{"compound": "LiSi3BO8", "space_group": "P1, no. 1", "method": "DFT-r2SCAN", "heat of formation [eV atom⁻¹]": -2.8}
{"compound": "LuMn2Ge2", "space_group": "I4/mmm", "method": "DFT-r2SCAN", "theoretical density [g cm⁻³]": 8.28, "energy above the convex hull of competing phases [meV/atom]": -18, "atomization energy per atom [eV atom⁻¹]": 4.21, "density of states at the Fermi energy [per eV per atom]": 0.62}
{"compound": "CaMn3Pd2", "space_group": "P6/mmm, no. 191", "method": "DFT-r2SCAN", "rigidity modulus [GPa]": 41, "tensile modulus [GPa]": 105}
{"compound": "Sr2LaScO5", "space_group": "C2/c", "method": "DFT-r2SCAN", "theoretical density [g cm⁻³]": 5.22, "energy above the convex hull of competing phases [meV/atom]": 39, "atomization energy per atom [eV atom⁻¹]": 6.27}
{"compound": "Mg3Ti3O8", "space_group": "C2/c, no. 15", "method": "r2SCAN+U", "theoretical minimum direct energy gap [eV]": 1.07}
{"compound": "ordered NiSb0.5P0.5", "space_group": "Pnma, no. 62", "method": "r2SCAN+rVV10", "mean atomic volume [Å³/atom]": 15}
{"compound": "ScTi3N5", "space_group": "P-1, no. 2", "method": "DFT-r2SCAN", "net magnetization [μ_B/atom]": 0.0}
{"compound": "Tl2HgCd3Te5", "space_group": "Cm, no. 8", "method": "r2SCAN+rVV10, at 300 K with vibrations", "mean atomic volume at T = 300 K (r²SCAN, lattice vibrations included) [Å³/atom]": 34.40}
{"compound": "ScZr8Co9Ni3Sn9", "space_group": "P31m, no. 157", "method": "DFT-r2SCAN", "rigidity modulus [GPa]": 79, "tensile modulus [GPa]": 196}
{"compound": "Re3HSe4", "space_group": "C2/m, no. 12", "method": "DFT-HSE06", "theoretical band gap [eV]": 1.6}
{"compound": "Mn2Co2Al3", "space_group": "I4/mmm, no. 139", "method": "DFT-r2SCAN", "theoretical density [g cm⁻³]": 5.96, "atomization energy per atom [eV atom⁻¹]": 4.18, "density of states at the Fermi energy [per eV per atom]": 0.389}
{"compound": "Cu2ZnO4", "space_group": "I41/a, no. 88", "method": "DFT-r2SCAN", "theoretical density [g cm⁻³]": 6.30, "energy above the convex hull of competing phases [meV/atom]": 71, "atomization energy per atom [eV atom⁻¹]": 3.81}
{"compound": "trirutile Ta2VO6", "method": "r2SCAN+U", "theoretical density [g cm⁻³]": 8.09, "energy above the convex hull of competing phases [meV/atom]": -60}
{"compound": "Zr2TiN4", "space_group": "Cmc21, no. 36", "method": "DFT-r2SCAN", "theoretical density [g cm⁻³]": 5.99, "energy above the convex hull of competing phases [meV/atom]": 42, "atomization energy per atom [eV atom⁻¹]": 6.76, "density of states at the Fermi energy [per eV per atom]": 0.02}
{"compound": "Na3Li2Fe3Zr4O15", "space_group": "P-62m", "method": "DFT-r2SCAN", "max. atomic moment [μ_B]": 3.65, "magnetisation μ0M [T]": 0.00, "energy of the lowest non-ferromagnetic order relative to the ferromagnetic state [meV per magnetic atom]": -331}
{"compound": "Cu2Zn2MnSnO6", "space_group": "Pm", "system": "start: HSE06", "method": "G₀W₀@HSE06", "HSE06+G0W0 band gap [eV]": 2.06, "smallest same-spin direct gap from G0W0 on top of HSE06 [eV]": 2.22, "spin splitting of the conduction band edge (HSE06+G0W0) [eV]": 0.00, "exchange splitting of the valence band maximum from G0W0 on top of HSE06 [eV]": 0.00}
{"compound": "Sc2WTe5", "space_group": "P1, no. 1", "method": "r2SCAN+rVV10", "heat of formation [eV atom⁻¹]": -0.9}
{"compound": "ScBe4C2N", "space_group": "R3m, no. 160", "method": "DFT-r2SCAN", "theoretical density [g cm⁻³]": 3.11, "energy above the convex hull of competing phases [meV/atom]": 41, "atomization energy per atom [eV atom⁻¹]": 5.63}
{"compound": "TiGe", "space_group": "Pnma, no. 62", "system": "NM calculation", "method": "DFT-r2SCAN", "heat of formation [eV atom⁻¹]": -0.6}
{"compound": "wurtzite SiC", "expt.": "volume = 10.34 Å³/atom (diffraction)", "method": "r2SCAN+rVV10", "mean atomic volume [Å³/atom]": 10}
{"compound": "Na2CoN", "space_group": "P-3m1, no. 164", "method": "DFT-r2SCAN", "max. atomic moment [μ_B]": 1.37, "magnetisation μ0M [T]": 0.00, "energy of the lowest non-ferromagnetic order relative to the ferromagnetic state [meV per magnetic atom]": -352}
{"compound": "CaMnHf2Se6", "space_group": "P212121, no. 19", "method": "DFT-r2SCAN", "theoretical density [g cm⁻³]": 6.26, "energy above the convex hull of competing phases [meV/atom]": 61, "atomization energy per atom [eV atom⁻¹]": 4.84}
{"compound": "SrBC2", "space_group": "P21/c", "method": "r2SCAN+rVV10, harmonic", "lowest Γ-point optical phonon frequency (r2SCAN, negative if imaginary) [cm-1]": 90, "r2SCAN frequency of the highest-lying Γ phonon before the LO-TO correction [cm-1]": 1884, "softest cell-doubling zone-boundary phonon in r2SCAN (imaginary frequencies given as negative) [cm-1]": 27, "r2SCAN imaginary soft-mode frequency (most negative value, 0 if none) [cm-1]": 0, "phonon cutoff frequency from r2SCAN [cm-1]": 1884, "mean phonon wavenumber at the r²SCAN level [cm-1]": 520}
{"compound": "MoP2S2", "space_group": "P63/mmc", "method": "r2SCAN+rVV10", "mean atomic volume [Å³/atom]": 19}
{"compound": "Mg2GaWN4", "space_group": "P-1", "system": "no spin", "method": "DFT-r2SCAN", "mean atomic volume [Å³/atom]": 10}
{"compound": "Fe11O16", "space_group": "P63mc, no. 186", "method": "r2SCAN+U", "theoretical density [g cm⁻³]": 4.97, "energy above the convex hull of competing phases [meV/atom]": 34}
{"compound": "Ba2Sb2Te3", "space_group": "R-3m, no. 166", "method": "r2SCAN+rVV10", "net magnetization [μ_B/atom]": 0.0}
{"compound": "Li3BP2O8", "space_group": "P-1, no. 2", "expt.": "volume = 9.97 Å³/atom (293 K, diffraction)", "method": "DFT-r2SCAN", "mean atomic volume [Å³/atom]": 10}
{"compound": "B20 AuBe (201) surface", "method": "DFT-r2SCAN", "surface energy [J/m^2]": 1.3}
{"compound": "CeSi2O6", "space_group": "P-31m, no. 162", "method": "DFT-r2SCAN", "B0 [GPa]": 221}
{"compound": "Cs2SrSi4", "space_group": "R3", "method": "DFT-HSE06", "theoretical band gap [eV]": 2.1}
{"compound": "PbO", "space_group": "Ibam, no. 72", "expt.": "PbO (phase not stated): density = 9.13 g/cm³, cohesive energy = 662 kJ/mol (heats of formation)", "method": "r2SCAN+rVV10", "theoretical density [g cm⁻³]": 9.58, "energy above the convex hull of competing phases [meV/atom]": 9, "atomization energy per atom [eV atom⁻¹]": 4.24}